With PBEsol, we obtain for MnCoGe [No. 194] a cell volume per atom of 11.7 Å3/atom. With PET-MAD-S 1.6 (machine-learned potential), we obtain for BaCd₂PAs [No. 99] a cell volume per atom of 30.1 Å3/atom. With MACE-MPA-0 (machine-learned potential), we obtain for fluorite-type magnesium fluoride (at a pressure of 16 GPa) a cell volume per atom of 9.0 Å3/atom. As measured, MgF2 (P42/mnm) at ambient pressure has a volume of 10.88 Å³/atom (diffraction). Calculations on TaNbN₂ [No. 189] with PET-MAD-S 1.6 (machine-learned potential) yield a cell volume per atom of 10.8 Å3/atom. With EAM (force field), we obtain for Co₂PtNi₂ [No. 160] a cell volume per atom of 11.8 Å3/atom. With r2SCAN, we obtain for RuPt [No. 166] a cell volume per atom of 14.4 Å3/atom. Calculations on RuCo₄Si₁₀ [No. 12] with r2SCAN yield a cell volume per atom of 12.9 Å3/atom. Calculations on Ti₂SiTe₆ [No. 12] with rev-vdW-DF2 yield a cell volume per atom of 28.1 Å3/atom. Calculations on Mg₃Cu₃S₅Se [No. 156] with PET-OMat-S (machine-learned potential) yield a cell volume per atom of 20.9 Å3/atom. Calculations on CoFe [No. 187] (-1% uniaxial deformation along [0001]) with PBE (remark: doubtful) yield a cell volume per atom of 10.3 Å3/atom. As measured, unstrained CoFe (Pm-3m) has a volume of 11.66 Å³/atom (diffraction). Calculations on InGaS₂ [No. 187] (-1.5% uniaxial deformation along [1-100]) with PBE+D3(BJ) yield a cell volume per atom of 23.7 Å3/atom. With PBE, we obtain for Pb2TiSnO6 [P4/mmm] (at 3 GPa) a cell volume per atom of 13.0 Å3/atom. Calculations on Ni (nickel) [No. 139] with LDA yield a cell volume per atom of 10.1 Å3/atom. In the lab, Ni (Fm-3m) shows a volume of 10.94 Å³/atom (293 K, diffraction). With MACE-MPA-0 (machine-learned potential), we obtain for NiCuAl [No. 8] (-1.2% uniaxial deformation along [001]) a cell volume per atom of 12.2 Å3/atom. Calculations on Th₂BiN₂ [No. 139] (at a pressure of 1 GPa) with optB86b-vdW yield a cell volume per atom of 22.7 Å3/atom. Experimentally, Th2BiN2 (I4/mmm) at ambient pressure has a volume of 22.62 Å³/atom (diffraction). Calculations on YAlSi₂O₇ [No. 5] with MACE-MPA-0 (machine-learned potential) yield a cell volume per atom of 11.3 Å3/atom. With MACE-MPA-0 (machine-learned potential), we obtain for MgCo₂O₄ (magnesium cobaltite) [No. 227] a cell volume per atom of 10.0 Å3/atom. With AM05, we obtain for NaBiSe₂ [No. 123] a cell volume per atom of 25.6 Å3/atom. Calculations on ZnPtAgGa [No. 216] with rev-vdW-DF2 yield a cell volume per atom of 15.6 Å3/atom. Calculations on C54 RuAl₂ (-2% uniaxial deformation along [100]) with PET-MAD-S 1.6 (machine-learned potential) yield a cell volume per atom of 13.6 Å3/atom. Calculations on Fe2PtNi [P2/m] with optB88-vdW yield a cell volume per atom of 12.7 Å3/atom. Calculations on In₂PSb [No. 160] (at a pressure of 8 GPa) with PBEsol yield a cell volume per atom of 27.0 Å3/atom. Calculations on LaPd₂Ge₂ [No. 139] with PBEsol yield a cell volume per atom of 19.0 Å3/atom. With PET-OMat-S (machine-learned potential), we obtain for YIn₇N₈ [No. 123] a cell volume per atom of 13.3 Å3/atom.